First-principles data

When monoclinic O3 Pb2 in P21/c (geometry: r2SCAN) is calculated with DD-RSH-CAM with spin-orbit coupling, the calculated E_g is 2.39 eV. We ran r2SCAN+rVV10 on Nowotny chimney-ladder Mn15Si26 and found that its net magnetization is 0.02 Bohr magnetons per atom. When SbAs (R3m) is measured, the band gap is 0 eV (metallic, no gap). We ran revPBE+D3 on SbAs in R3m and found that its calculated E_g is 0.00 eV. In the lab, Fe2GeO4 (Fd-3m) shows a = 8.405 Å (8 K, synchrotron X-ray powder diffraction). We ran HSEsol on brunogeierite (Fe2GeO4) and found that its unit-cell parameter a is 8.343 angstrom. When rhombohedral Al3 H6 K1 O14 S2 in R-3m is calculated with vdW-DF3-opt2, the single-crystal elastic constant C33 is 77.3 GPa, the single-crystal elastic constant C44 is 48.9 GPa and the single-crystal elastic constant C66 is 70.3 GPa. Experimentally, ZrO2 (Fm-3m) has a volume of 10.99 Å³/atom (diffraction). We ran PBEsol on cubic ZrO2 and found that its volume is 10.8 Å3/atom. As measured, Ir1 Se2 (Pnma) has a band gap of 1.0 eV (powder, 300 K, optical absorption). When orthorhombic Ir1 Se2 in Pnma (geometry: r2SCAN) is calculated with HISS, the calculated E_g is 0.97 eV. In the lab, InAs (F-43m) shows a band gap of 0.35 eV (cubic, 293 K). When zinc-blende InAs in F-43m is calculated with PBE0, the calculated E_g is 0.90 eV. Measurements on BiNbO4 (Pnna) find a static permittivity of 41.5 (ceramic, microwave, with 0.4 wt% B2O3 sintering aid, sintered 960 C). When bismutocolumbite (BiNbO4) is calculated with HSE06, the static dielectric constant κ is 49.2. We ran PBE+U on BiVO2(SeO3)2 in P21/c (remark: it relaxed far from the starting structure) and found that its unit-cell parameter a is 7.110 angstrom, its lattice parameter b is 7.211 angstrom, its lattice parameter c is 28.355 angstrom and its interaxial angle β is 88.61 deg. In experiments on CuInSe2 (I-42d), a = 5.785, c = 11.57 Å (chalcopyrite, 298 K). When chalcopyrite CuInSe2 is calculated with optB88-vdW, the unit-cell parameter a is 5.862 angstrom and the lattice parameter c is 11.804 angstrom. Experiment gives Ag1 Cs2 F4 (Cmce) a saturation moment per atom of 0.1143 μB (K2NiF4-type layered perovskite, powder, 5 K, field-magnetization scan). We ran RPBE on orthorhombic Ag1 Cs2 F4 in Cmce and found that its net magnetization is 0.14 Bohr magnetons per atom. As measured, Ag7AsS6 (P213) has a = 10.475 Å (diffraction). We ran PBEsol on argyrodite-type Ag7AsS6 and found that its unit-cell parameter a is 10.344 angstrom. Measurements on Li1 Mg1 O4 V1 (Cmcm) find a = 5.628, b = 8.612, c = 6.238 Å (293 K, diffraction, on the paper's own axes). When orthorhombic Li1 Mg1 O4 V1 in Cmcm is calculated with B3LYP, the unit-cell parameter a is 5.673 angstrom, the lattice parameter b is 8.624 angstrom and the lattice parameter c is 6.242 angstrom. When Nb4AlC3 in P63/mmc is calculated with rev-vdW-DF2, the bulk modulus K is 221 GPa. Measurements on GeSe (Pnma) find a band gap of 1.2 eV (optical). We ran BLYP on α-GeSe in Pnma (remark: it relaxed far from the starting structure) and found that its calculated E_g is 1.75 eV.